With GGA-PBE, we obtain for orthorhombic TiW (Cmmm, #65) (+1.5% [010] uniaxial strain) (remark: without LO-TO splitting) a top zone-centre optical mode of 228 1/cm.

With MACE-MPA-0 (machine-learned potential), we obtain for tetragonal germanium(IV) oxide (I4$_{1}$/amd, #141) (remark: without LO-TO splitting) a top zone-centre optical mode of 746 1/cm. When GeO2 (rutile, P42/mnm) is measured, the highest zone-centre phonon is 870 cm⁻¹ (B2g Raman).

With PET-OMAD-S (machine-learned potential), we obtain for tetragonal Tl$_{2}$Ge$_{2}$Cl$_{3}$Br$_{3}$ (P-4m2, #115) (remark: without LO-TO splitting) a top zone-centre optical mode of 210 1/cm.

With PET-MAD-S 1.6 (machine-learned potential), we obtain for CsCl-type CsBr (Pm-3m) (at 3 GPa) (remark: without LO-TO splitting) a top zone-centre optical mode of 100 1/cm. When CsBr (Pm-3m) at ambient pressure is measured, the highest zone-centre phonon is 76.39 cm⁻¹ (measured phonon dispersion).

With SevenNet-l3i5 (machine-learned potential), we obtain for trigonal strontium magnesium niobate (P-3m1, #164) (remark: without LO-TO splitting) a top zone-centre optical mode of 811 1/cm.

With SevenNet-0 (machine-learned potential), we obtain for Sr2HfTiO6 (Amm2) (remark: without LO-TO splitting) a top zone-centre optical mode of 745 1/cm.

Calculations on BaC2 (I4/mmm) (on the lattice of SrC2) with GGA-PBE (remark: without LO-TO splitting) yield a top zone-centre optical mode of 1914 1/cm. Experimentally, unstrained BaC2 (I4/mmm) has a highest zone-centre phonon of 1832 cm⁻¹ (powder).

Calculations on CaPd2P2 (I4/mmm) with AM05 (remark: without LO-TO splitting) yield a top zone-centre optical mode of 466 1/cm.

With SevenNet-0 (machine-learned potential), we obtain for orthorhombic Hf$_{3}$ZrSe$_{8}$ (Pmm2, #25) (remark: without LO-TO splitting) a top zone-centre optical mode of 190 1/cm.

Calculations on tetragonal titanium(IV) oxide (P4$_{2}$/mnm, #136) (using the SnO$_{2}$ cell parameters) with GGA-PBEsol (remark: without LO-TO splitting) yield a top zone-centre optical mode of 623 1/cm. When unstrained TiO2 (rutile, P42/mnm) is measured, the highest zone-centre phonon is 826 cm⁻¹ (Raman).

Calculations on tetragonal InBP$_{2}$ (P-4m2, #115) with PBEsol+D3(BJ) (remark: without LO-TO splitting) yield a top zone-centre optical mode of 650 1/cm.

Calculations on tetragonal Al$_{3}$P$_{2}$As (I-4m2, #119) with PBE+D4 (remark: without LO-TO splitting) yield a top zone-centre optical mode of 448 1/cm.

With SevenNet-l3i5 (machine-learned potential), we obtain for tetragonal PbAl$_{2}$SnO$_{6}$ (I-42m, #121) (remark: without LO-TO splitting) a top zone-centre optical mode of 707 1/cm.

With EAM (force field), we obtain for FeCo2Ni3 (P2/m) (remark: without LO-TO splitting) a top zone-centre optical mode of 315 1/cm.

With SevenNet-l3i5 (machine-learned potential), we obtain for hexagonal AgCdN (P-6m2, #187) (remark: without LO-TO splitting) a top zone-centre optical mode of 582 1/cm.

With GGA-PBEsol, we obtain for orthorhombic sodium metatantalate (Pnma, #62) (remark: without LO-TO splitting) a top zone-centre optical mode of 937 1/cm.

With AM05, we obtain for rock-salt HfN (Fm-3m) (remark: without LO-TO splitting) a top zone-centre optical mode of 502 1/cm.

With GGA-PBEsol, we obtain for 2H-copper(I) gallium oxide (+3% equibiaxial strain in (0001)) (remark: without LO-TO splitting) a top zone-centre optical mode of 736 1/cm. Experimentally, unstrained CuGaO2 (rhombohedral delafossite, R-3m) has a highest zone-centre phonon of 729 cm⁻¹ (Raman spectroscopy).

With CHGNet 0.3.0 (machine-learned potential), we obtain for trigonal In$_{3}$AlPAs$_{3}$ (P3m1, #156) (remark: without LO-TO splitting) a top zone-centre optical mode of 312 1/cm.

Calculations on trigonal InAl$_{2}$BSb$_{4}$ (P3m1, #156) with PET-OMAD-S (machine-learned potential) (remark: without LO-TO splitting) yield a top zone-centre optical mode of 514 1/cm.

Calculations on Li2O (Fm-3m) with MACE-MPA-0 (machine-learned potential) (remark: without LO-TO splitting) yield a top zone-centre optical mode of 445 1/cm. In the lab, it shows a highest zone-centre phonon of 520 cm⁻¹ (antifluorite, powder, Raman spectroscopy).

With GGA-PBEsol, we obtain for MoPt (P-6m2) (-2% biaxial strain in the (0001) plane) (remark: without LO-TO splitting) a top zone-centre optical mode of 214 1/cm.

With PBE+D3(BJ), we obtain for orthorhombic Mg$_{3}$SnO$_{4}$ (Cmmm, #65) (using the Mg$_{3}$ZnO$_{4}$ cell parameters) (remark: without LO-TO splitting) a top zone-centre optical mode of 699 1/cm.

Calculations on SiO2 (Pna21) (+0.8% uniaxial strain along [001]) with non-SCC DFTB (tight binding) (remark: without LO-TO splitting) yield a top zone-centre optical mode of 1179 1/cm. Measurements on unstrained SiO2 (rutile (stishovite), P42/mnm) find a highest zone-centre phonon of 967 cm⁻¹ (Raman scattering).

Calculations on zinc-blende SiGe (F-43m) (-0.75% biaxial strain in the (001) plane) with GFN1-xTB (tight binding) (remark: without LO-TO splitting) yield a top zone-centre optical mode of 338 1/cm. When Si0.5Ge0.5 (diamond-type random alloy, Fd-3m) is measured, the highest zone-centre phonon is 490 cm⁻¹ (film, 300 K, Raman scattering).

Calculations on orthorhombic dicalcium silicide (strained +3.6% in shear between [100] and [010]) with PET-OMAD-S (machine-learned potential) (remark: without LO-TO splitting) yield a top zone-centre optical mode of 266 1/cm.

With MACE-MPA-0 (machine-learned potential), we obtain for trigonal Ta$_{2}$Ag (P-3m1, #164) (remark: without LO-TO splitting) a top zone-centre optical mode of 132 1/cm.

Calculations on Sb2Te3 (R-3m) (+2% biaxial strain in the (0001) plane, other dimensions held) with optB88-vdW (remark: without LO-TO splitting) yield a top zone-centre optical mode of 150 1/cm. Experimentally, unstrained Sb2Te3 (rhombohedral, R-3m) has a highest zone-centre phonon of 165 cm⁻¹ (Raman spectroscopy).

Calculations on wurtzite cuprous hydride with CHGNet 0.3.0 (machine-learned potential) (remark: without LO-TO splitting) yield a top zone-centre optical mode of 1147 1/cm.

With PET-MAD-S 1.6 (machine-learned potential), we obtain for monoclinic InGaNSb (Cm, #8) (remark: without LO-TO splitting) a top zone-centre optical mode of 559 1/cm.

Calculations on monoclinic MoTi$_{2}$NbN$_{4}$ (P2/m, #10) with PET-MAD-S 1.6 (machine-learned potential) (remark: without LO-TO splitting) yield a top zone-centre optical mode of 599 1/cm.

Calculations on cubic TaPt$_{3}$ (Pm-3m, #221) with GGA-PBEsol (remark: without LO-TO splitting) yield a top zone-centre optical mode of 162 1/cm.